Computed values

## tetragonal Pd₅CdAs (P4/mmm)
HSE06 results
DOS near EF (about ±0.2 eV): 0.256 states/eV per atom

## monoclinic ordered SnPtS₂Te₀.₅Se₁.₅ (Cm)
rev-vdW-DF2 results
remark: doubtful
conduction-band effective mass: 0.61 m_e

## B4 ZnO, -3% biaxial strain in the (10-10) plane, other dimensions held
DD-PBE0 results
calculated E_gap: 3.11 eV
experiment: unstrained ZnO (P63mc): band gap = 3.2 eV (300 K)

## monoclinic Na₂In₃Br₄Cl (C2/m)
BLYP results
hole conductivity effective mass (directional harmonic mean): 1.065 m_e
excess enthalpy over a mechanical mixture of C2/m Na₂In₃Br₅ and C2/m Na₂In₃Cl₅: 4.377 meV atom⁻¹

## Mo2InGaO8 (Imm2)
r2SCAN results
a-axis length: 6.560 Å
unit-cell parameter b: 6.622 Å
c-axis length: 6.240 Å
ρ: 6.180 g/cm^3
average nearest-neighbor distance ⟨dNN⟩: 1.958 Å

## monoclinic Ag₂Pb₂S₃ (C2/m), on the lattice of Na2Pb2S3
LC-ωPBE results
remark: without LO-TO splitting
maximum zone-center phonon frequency (no LO-TO splitting): 257 cm⁻¹

## cubic BaPt₄Al (F-43m)
r²SCAN+SOC results
calculated E_gap: 0.00 eV

## MgZn2O3 (I-4m2), -2.25% biaxial strain in the (110) plane, other dimensions held
PBEsol+D3 results
strain-induced change in total energy: 11.25 meV atom⁻¹
average in-plane normal stress (+ tensile, − compressive): -6.899 GPa

## zircon-type LuPO4 (I41/amd)
LDA results
mean atomic volume: 11.1 Å³/atom
experiment: volume = 11.40 Å³/atom (diffraction)

## tetragonal LaRu₂GeP (I4mm)
vdW-DF-C09 results
DOS near EF (about ±0.2 eV): 0.450 states/eV per atom

## monoclinic ordered SiS₀.₅Se₁.₅ (C2)
r2SCAN results
mean atomic volume: 25.5 Å³/atom

## tetragonal Ba₃HgN₂O (P4/mmm)
HSE06 results
enthalpy of formation: -0.92 eV/atom

## rhombohedral CsLi₂Sb (R-3m)
r²SCAN+D3(BJ) results
remark: doubtful: it includes the strain energy of another functional's geometry
enthalpy of formation: -0.71 eV/atom

## trigonal Zn₃SeTe₂ (P3m1)
PBEsol results
mean atomic volume: 26.0 Å³/atom

## monoclinic BaPbS₂ (Pm), on the lattice of BaSnS2
PBEsol results
remark: without LO-TO splitting
maximum zone-center phonon frequency (no LO-TO splitting): 252 cm⁻¹

## cubic AlVO₄ (F-43m)
HSE06+BSE results
electron–hole binding energy of the lowest direct excitonic state: 2.844 eV
E_opt (first bright exciton): 2.806 eV

## rhombohedral Pb₄GeCSn₂ (R3m)
rev-vdW-DF2 results
enthalpy of formation: 0.61 eV/atom

## zincblende ZnTe, +0.8% uniaxial strain along [111]
LDA results
calculated minimum vertical band gap: 1.265 eV
experiment: unstrained ZnTe (sphalerite, F-43m): band gap = 2.2 eV

## orthorhombic YRuIr (Imma), -1.5% biaxial strain in the (001) plane
PET-OMAD-S (machine-learned potential) results
lowest Γ-point phonon frequency excluding acoustic modes (imaginary reported as negative): 75.73 cm⁻¹

## cubic LaRu₂ (Fd-3m), on the lattice of LaCo2
PBEsol+SOC results
DOS near EF (about ±0.2 eV): 1.338 states/eV per atom

## La4O4TeS (Cmmm)
PBEsol results
lowest Γ-point phonon frequency excluding acoustic modes (imaginary reported as negative): 48.10 cm⁻¹
mean high-frequency relative permittivity: 6.400
n∞ (orientational average): 2.530

## MgZnTe2 (P-4m2), +1.5% biaxial strain in the (100) plane
r2SCAN results
calculated E_gap: 1.94 eV

## rhombohedral ZnBiAsSe (R3m), on the lattice of ZnInAsSe
optB88-vdW results
remark: without LO-TO splitting
maximum zone-center phonon frequency (no LO-TO splitting): 229 cm⁻¹

## rhombohedral BaPdLiIn (R3m)
PET-MAD-S 1.6 (machine-learned potential) results
lowest Γ-point phonon frequency excluding acoustic modes (imaginary reported as negative): 61.16 cm⁻¹

## Na2H2I3Br (Fmm2)
BLYP results
remark: doubtful: it includes the strain energy of another functional's geometry
enthalpy of formation: -0.66 eV/atom

## cubic perovskite KMgF₃
M08-HX results
calculated E_gap: 12.78 eV

## monoclinic KNa₂PO₃S (Cm)
MACE-MPA-0 (machine-learned potential) results
enthalpy of formation: -1.98 eV/atom

## hexagonal Pt₃Sb (P6₃/mmc)
r2SCAN results
ρ: 17.45 g/cm^3
average nearest-neighbor distance ⟨dNN⟩: 2.794 Å
a-axis length: 5.601 Å
c-axis length: 4.951 Å
mean distance d_avg of the 12 nearest atoms from the Pt site: 2.878 Å

## cubic In₄AsBi₃ (P-43m)
SG4 results
mean atomic volume: 35.2 Å³/atom

## monoclinic Nb₁₀SnPb (C2/m), -2.25% uniaxial strain along [100]
PET-OMAD-S (machine-learned potential) results
remark: without LO-TO splitting
maximum zone-center phonon frequency (no LO-TO splitting): 243 cm⁻¹

## tetragonal Nb₃Ru₄Mo (P4/mmm)
r2SCAN results
DOS near EF (about ±0.2 eV): 1.247 states/eV per atom

## trigonal Ti₃S₂Se₃Te (P3m1)
rVV10 results
enthalpy of formation: -1.13 eV/atom